First-principles data

Cs2CaCl2I2 (100) surface (space group I4/mmm, No. 139), film 5.4 angstroms in thickness / HSE06 / surface formation energy: 0.2 J/m^2
RbKSrCr2O8 (space group R3m, No. 160) / PBEsol / E_form: -2.2 eV/atom
Co2Pt3 (space group Fmmm, No. 69) / PBEsol (remark: doubtful: it relaxed to a cell whose proportions differ from the given one's by over 8%) / speed of sound (shear waves, polycrystal): 2.617 km/s / elastic-constant Debye temperature T_D: 366.5 K
Li2O (space group Pnma), P substituting for O, 25% P / r²SCAN+D3(BJ) (remark: doubtful) / total spin magnetic moment of the cell: 0.250 μ_B / largest on-site spin moment: 0.114 μ_B
Na2LiRhH6 (space group Fm-3m, No. 225) / LDA / E_form: -0.5 eV/atom
SnPbSi6C4Ge4 (space group Amm2) / LDA (remark: doubtful: it includes the strain energy of another functional's geometry) / SnSi3C2Ge2–PbSi3C2Ge2 mixing energy (Fmm2 endmembers as reference): 0.990 meV per atom
Nb2MoS6, isolated sheet / SCAN / E_form: -1.1 eV/atom
L21 HfAu2In, cadmium incorporated on the indium sublattice (CdIn), 1/8 substitution / rev-vdW-DF2 (remark: doubtful: it includes the strain energy of another functional's geometry) / ΔE_sub: -0.3 eV
Ir3Cu (space group C2/m, No. 12), neutral iridium monovacancy (VIr) (next to 4 Cu and 8 Ir), 36-atom host supercell, Ir-rich regime / r²SCAN+SOC (remark: doubtful: it includes the strain energy of another functional's geometry) / ΔE_f: 1.7 eV
Ni2AsSe2 (space group P63/mmc), sheet, 1 layer / rev-vdW-DF2 / vacuum work function: 5.4 eV
CaAl2O4 (space group P21/m, No. 11), gallium incorporated on the calcium sublattice (GaCa), 1/4 substitution / HSE06 / calculated maximum gap around the Fermi energy: 2.474 eV / calculated highest occupied to lowest unoccupied eigenvalue gap: 1.522 eV / total spin magnetic moment of the cell: 1 μ_B / largest on-site spin moment: 0.452 μ_B
Nb3W9S16Cl2Te6 (space group P3, No. 143), closely spaced impurity pair / rVV10 (remark: doubtful: the cells may differ in a second way, such as a distortion that only some of them made, so their differences needn't come from the stated change) / binding energy E_b of the defect pair (negative for attraction): 0.612 eV
NiV2F12 (space group P-1), neutral F vacancy (site 3 of 6), 45-atom cell / rVV10 / calculated maximum gap around the Fermi energy: 1.053 eV / calculated highest occupied to lowest unoccupied eigenvalue gap: 0.045 eV
W5Al2C3 (space group R-3m, No. 166), rhenium incorporated on the tungsten sublattice (ReW) (site 3 of 3), 1/20 substitution / rMS-RPBEl (remark: doubtful: the cells may differ in a second way, such as a distortion that only some of them made, so their differences needn't come from the stated change) / electronic density of states near the Fermi level (within about 0.4 eV): 0.571 states/eV per atom
PuIr2 (space group Fd-3m, No. 227), tungsten incorporated on the plutonium sublattice (WPu), 1/8 substitution / HSE06 (remark: doubtful: the cells may be in different spin or electronic states, so their differences needn't come from the stated change) / electronic density of states near the Fermi level (within about 0.4 eV): 0.623 states/eV per atom / spin polarization around the Fermi energy: 19.17 % / total spin magnetic moment of the cell: 35.58 μ_B / largest on-site spin moment: 4.857 μ_B
Al2BAs3 (space group Imm2), (010) surface, 17.1 Å film / HSE12 / valence band maximum below the vacuum level: 5.2 eV
K2NiF4 (space group I4/mmm) / r²SCAN (remark: not the ground state) / volume: 15 A^3/atom [experiment: volume 15.06 Å³/atom (diffraction)]
SnFBr (space group P21/m, No. 11) / rVV10 / calculated maximum gap around the Fermi energy: 2.041 eV / calculated highest occupied to lowest unoccupied eigenvalue gap: 2.041 eV
Ti6CBi2 (101) surface (space group I4/mmm, No. 139), film 14.5 angstroms in thickness / MACE-MPA-0 (machine-learned potential) / surface formation energy: 1.3 J/m^2
HfZr2Co3 (space group P-3m1, No. 164) / r²SCAN (remark: doubtful) / C44: 74.54 GPa / largest on-site spin moment: 1.462 μ_B / ν_VRH: 0.277 / longitudinal sound velocity v_l (polycrystalline): 5.086 km/s / speed of sound (shear waves, polycrystal): 2.825 km/s / elastic-constant Debye temperature T_D: 369.3 K
Cr4BiSe8 (space group R-3m), Fe substituting for Cr (site 1 of 2), 1 in 8 / LDA / electronic density of states near the Fermi level (within about 0.4 eV): 0.678 states/eV per atom / spin polarization around the Fermi energy: 39.88 % / total spin magnetic moment of the cell: 21.78 μ_B / largest on-site spin moment: 2.940 μ_B
Zr2TiNbN4 (11-20) surface (space group P-6m2, No. 187), film 7.6 angstroms in thickness / PET-MAD-S 1.6 (machine-learned potential) / surface formation energy: 2.7 J/m^2
LaRhNiGa2 (space group P4/nmm), neutral Ga vacancy (5-fold site), 30-atom cell, from the pure elements / PET-OMat-S (machine-learned potential) / ΔE_f: 2.4 eV
Sc4NiCu2Ga (space group R-3m, No. 166) / r²SCAN+rVV10 / calculated energy band gap: 0.0 eV
Pt7Ni (space group Fm-3m, No. 225), cobalt incorporated on the nickel sublattice (CoNi), 1/4 substitution / r²SCAN / electronic density of states near the Fermi level (within about 0.4 eV): 1.175 states/eV per atom / spin polarization around the Fermi energy: -25.64 % / largest on-site spin moment: 2.350 μ_B
MgSc6Cu5 (space group Cmmm, No. 65), neutral scandium monovacancy (VSc) (next to 6 Cu, 2 Mg and 6 Sc), simulation box of 36 atoms / r²SCAN / electronic density of states near the Fermi level (within about 0.4 eV): 0.737 states/eV per atom
AlSb (space group P42/mnm), (100) surface, 11.2 Å film / r²SCAN / electron affinity: 4.7 eV [experiment: AlSb (zincblende, F-43m): electron affinity 3.6 eV (300 K)]
BaCoGa6 (space group P4/mmm, No. 123), copper incorporated on the cobalt sublattice (CuCo), 1/4 substitution / SevenNet-l3i5 (machine-learned potential) / ΔE_sub: -0.1 eV
Ti3TaIn2C2 (space group P3m1) / r²SCAN / a-axis lattice constant: 3.125 Å / c-axis length: 14.26 Å
LiNbO3-type LiUO3 / PBEsol / a-axis lattice constant: 5.412 Å / c-axis length: 14.88 Å
YNbO4 (space group P2/c, No. 13) / PBEsol / calculated energy band gap: 3.4 eV [experiment: YNbO4 (C2/c): optical gap 4.4 eV (at an unstated temperature, from Tauc plots of transmittance, on a single crystal)]
ScIn4GaN6 (space group Cm, No. 8), oxygen incorporated on the nitrogen sublattice (ON) (site 5 of 6), 1/18 substitution / PBEsol / calculated maximum gap around the Fermi energy: 0.465 eV / calculated highest occupied to lowest unoccupied eigenvalue gap: 0.000 eV